Calculated properties

Ti2NiCoO6 (R3), substitutional Al on the Co site, site fraction 1/4 by PBE → substitution energy E_sub -4.7 eV
TaAlO4 (C2/c) by MACE-MPA-0 (machine-learned potential) (remark: doubtful) → mean atomic volume 10 Å3/atom; vs lab value: TaAlO4 (C2/m): volume = 11.73 Å³/atom (diffraction)
cubic CdSe (F-43m) by r2SCAN → theoretical bandgap energy 1.0 eV; vs lab value: band gap = 1.67 eV (zincblende)
TiO2 (Pnma), (001) surface, 13.5 Å film by PBEsol → surface formation energy 0.8 J/m2; vs lab value: TiO2 (rutile, P42/mnm): mean surface energy = 2.2 J/m² (surface enthalpy)
corundum-type Ti2O3 (R-3c), (0001) face, film thickness 4.7 Å by r2SCAN → work function Φ 3.2 eV; vs lab value: Ti2O3 (R-3c): work function = 3.9 eV (single crystal, (10-12) face, UHV cleaved)
MoO3 (P4/nmm) by PBEsol → ω_max(Γ) of the simulation cell 986.7 cm-1
Pb2ZrTiO6 (I4mm) by r2SCAN → ω_max(Γ) of the simulation cell 809.2 cm-1
Ti2CrN3 (Immm), (001) surface, 8.8 Å film by PBEsol → surface formation energy 2.8 J/m2
rosiaite-type CaSb2O6, (11-20) face, film thickness 7.9 Å by revTPSS → electron affinity 5.2 eV
Au5Sr (P6/mmm), substitutional Cs on the Sr site, dopant: Cs, 25% by TPSS → near-Fermi-level density of states (DOS, window half-width ≈ 0.4 eV) 0.350 states/eV per atom
Ga5AlP3Sb3 (P3m1) by PBEsol → theoretical HOMO-LUMO energy gap ΔE_HL 0.000 eV
Si3C (P3m1), substitutional P on the C site, site fraction 1/9 by MACE-MPA-0 (machine-learned potential) → substitution energy E_sub -0.7 eV
Al2GaP2As (P3m1), (11-20) face, film thickness 7.8 Å by PBEsol → theoretical bandgap energy 1.1 eV
Bi2CuAgLi4 (R3m), neutral vacant Cu site, supercell size: 32 atoms, reference: pure elements by PBE (remark: doubtful) → formation enthalpy -0.4 eV
Li4Cl3Br (R-3m), neutral Cl on the Br site, supercell size: 32 atoms, reference: pure elements by r2SCAN (remark: doubtful: it includes the strain energy of another functional's geometry) → formation enthalpy -0.5 eV
Hf4GeSiN8 (C2/m) by HSE06@PBE → theoretical bandgap energy 2.0 eV
AlInNSb (R3m), (11-20) face, film thickness 7.7 Å by LDA → electron affinity 4.7 eV
WSiC2 (P3m1), neutral Cu interstitial defect, 36-atom host supercell by MS2 → near-Fermi-level density of states (DOS, window half-width ≈ 0.4 eV) 0.298 states/eV per atom
1T-SnSe2, ultrathin sheet, 3 monolayers by PBE+D3(BJ) → theoretical bandgap energy 0.6 eV; vs lab value: bulk SnSe2 (CdI2 type (C6), P-3m1): band gap = 1.0 eV (indirect)
InCoZr6Sb (P-62m) by LDA → theoretical bandgap energy 0.0 eV
Mn2LiNaS4 (Pmm2), substitutional As on the S site (site 1 of 4), dopant: As, 6.25% by PBE (remark: not the ground state) → total spin magnetic moment of the cell 30.54 μ_B, maximum site-projected spin moment 3.850 μ_B
MgAl3 (Cmmm) by r2SCAN (remark: doubtful: the k-mesh, or the interpolation on it, may be too coarse) → near-Fermi-level density of states (DOS, window half-width ≈ 0.4 eV) 0.325 states/eV per atom
PtNa2 (P63/mmc), (10-10) face, film thickness 4.2 Å by PBEsol (remark: doubtful) → surface formation energy 0.4 J/m2
Ni3Bi4 (C2/m), (001) surface, 5.4 Å film by PBEsol → mean nearest-neighbor separation 2.618 Å, separation of the film's two opposite outermost atomic planes 3.517 Å, closest atom–atom distance 2.527 Å